DFT results

Task: estimate the GGA-PBE result for a substitutional ruthenium impurity at the aluminum site (RuAl) (site 4 of 4) in Al7InP6As2 in C2, No. 5 (1 in every 14 substituted) (remark: doubtful).
Answer: calculated widest gap near the Fermi level 0.250 eV

Task: estimate the revPBE+D3 result for Ag substituting for Zn in Mg2ZnS3 in Immm (1 in 5).
Answer: calculated widest gap near the Fermi level 1.342 eV and calculated gap between filled and empty levels 0.000 eV

Task: estimate the GGA-PBEsol result for Li2TaNbO6 in R3, No. 146.
Answer: calculated widest gap near the Fermi level 3.539 eV and calculated gap between filled and empty levels 3.539 eV

Task: estimate the HSE result for ordered CdTe0.75Se0.25 in P-43m, No. 215.
Answer: calculated widest gap near the Fermi level 1.504 eV and calculated gap between filled and empty levels 1.504 eV

Q: What does PBE0@PBE give for a substitutional nitrogen impurity at the oxygen site (NO) (site 3 of 3) in monoclinic gallium oxide (1 in every 18 substituted)?
A: The calculated widest gap near the Fermi level is 3.942 eV, the calculated gap between filled and empty levels is 3.942 eV, the net spin moment of the cell is 1 μB and the largest spin moment on one atom is 0.300 μB.
In the lab, undoped Ga2O3 (β, C2/m) shows a band gap of 4.7 eV.

Q: What does HSE give for a neutral oxygen-site vacancy (VO) (site 3 of 4) in phoenicochroite (CrPb2O5) (32 atoms/cell) (remark: doubtful)?
A: The calculated widest gap near the Fermi level is 2.083 eV.
Experimentally, CrPb2O5 (C2/m) has a band gap of 2.4 eV (film, spectral photoconductivity).

Task: estimate the WC result for a substitutional nitrogen impurity at the oxygen site (NO) in Cu2CaO2 in I41/amd, No. 141 (25% N substitution) (remark: doubtful: the moment doesn't fit the electron count, so bands are partly filled on this k-mesh).
Answer: calculated widest gap near the Fermi level 1.099 eV and calculated gap between filled and empty levels 0.000 eV

Task: estimate the HSE result for a neutral Si interstitial in alpha-Si3N4 in P31c (28-atom cell).
Answer: calculated widest gap near the Fermi level 2.139 eV and calculated gap between filled and empty levels 1.760 eV
Measurements on undoped Si3N4 (P31c) find an optical gap of 5.6 eV (powder, diffuse reflectance edge).

Q: What does mBJ give for CdZnO2 in R3m?
A: The calculated widest gap near the Fermi level is 1.685 eV and the calculated gap between filled and empty levels is 1.685 eV.

Q: What does r²SCAN give for In substituting for Ti in pyrophanite (MnTiO3) in R-3 (1 in 8)?
A: The calculated widest gap near the Fermi level is 1.501 eV and the calculated gap between filled and empty levels is 0.000 eV.

Task: estimate the GGA-PBEsol result for a substitutional silver impurity at the lead site (AgPb) in PbCdSe2 in R-3m, No. 166 (1 in every 7 substituted).
Answer: calculated widest gap near the Fermi level 0.539 eV and calculated gap between filled and empty levels 0.000 eV

Task: estimate the PBEsol+D3(BJ) result for Bi2Sb2Se3Te3 in Cm, No. 8.
Answer: calculated widest gap near the Fermi level 0.241 eV and calculated gap between filled and empty levels 0.241 eV

Q: What does GGA-PBEsol give for neutral interstitial hydrogen (H_i) in ordered Ge0.125Si0.875 in R3m, No. 160 (32 atoms/cell) (remark: doubtful)?
A: The calculated widest gap near the Fermi level is 0.297 eV.

Q: What does HSE03 give for Mg2AlN2I in I-4m2, No. 119?
A: The calculated widest gap near the Fermi level is 2.731 eV and the calculated gap between filled and empty levels is 2.731 eV.

Task: estimate the GFN1-xTB (tight binding) result for a substitutional oxygen impurity at the nitrogen site (ON) (site 1 of 8) in ordered Ge0.5Si2.5N4 in Pm, No. 6 (6.25% O substitution) (remark: doubtful).
Answer: calculated widest gap near the Fermi level 2.737 eV

Task: estimate the HSE result for Al3P2As in P3m1.
Answer: calculated widest gap near the Fermi level 2.266 eV and calculated gap between filled and empty levels 2.266 eV

Task: estimate the HSEsol result for a substitutional silver impurity at the calcium site (AgCa) in SrCaAsI in Pmm2, No. 25 (12.5% Ag-doped, at a (001) biaxial strain of +1% (ordered structure's axes)).
Answer: calculated widest gap near the Fermi level 0.958 eV, net spin moment of the cell 1 μB and largest spin moment on one atom 0.131 μB

Q: What does WC give for LaNbO4 in I41/a?
A: The calculated widest gap near the Fermi level is 4.159 eV and the calculated gap between filled and empty levels is 4.159 eV.
As measured, LaNbO4 (monoclinic fergusonite, C2/c) has a band gap of 4.35 eV (powder, UV-vis diffuse reflectance).

Q: What does GGA-PBE give for Te substituting for Se in 2H-WSe2 in P63/mmc (1 in 16)?
A: The calculated widest gap near the Fermi level is 0.826 eV and the calculated gap between filled and empty levels is 0.826 eV.
In experiments on undoped WSe2 (2H, P63/mmc), the band gap is 1.2 eV (bulk, indirect).

Q: What does HSE give for PbSi4C5 in R3m?
A: The calculated widest gap near the Fermi level is 0.845 eV and the calculated gap between filled and empty levels is 0.845 eV.

Task: estimate the GGA-PBEsol result for hafnium silicate in I-4m2, No. 119 (at a (001) biaxial strain of +1%, indices referred to the ordered structure's axes).
Answer: calculated widest gap near the Fermi level 4.762 eV and calculated gap between filled and empty levels 4.762 eV
In experiments on unstrained HfSiO4 (amorphous), the band gap is 6.0 eV.

Task: estimate the GGA-PBE result for LaAlO3 in I4/mcm.
Answer: calculated widest gap near the Fermi level 3.567 eV and calculated gap between filled and empty levels 3.567 eV
Experiment gives LaAlO3 (R-3c) a band gap of 5.6 eV (single crystal, optical measurement).

Task: estimate the r²SCAN+D4 result for InCu7O4 in C2/m, No. 12.
Answer: calculated widest gap near the Fermi level 0.443 eV and calculated gap between filled and empty levels 0.443 eV

Task: estimate the PBE0@PBE result for a neutral oxygen-site vacancy (VO) (next to 1 Si) in ordered Sn0.75Si0.25O2 in Cmmm, No. 65 (24 atoms/cell).
Answer: calculated widest gap near the Fermi level 3.667 eV and calculated gap between filled and empty levels 3.667 eV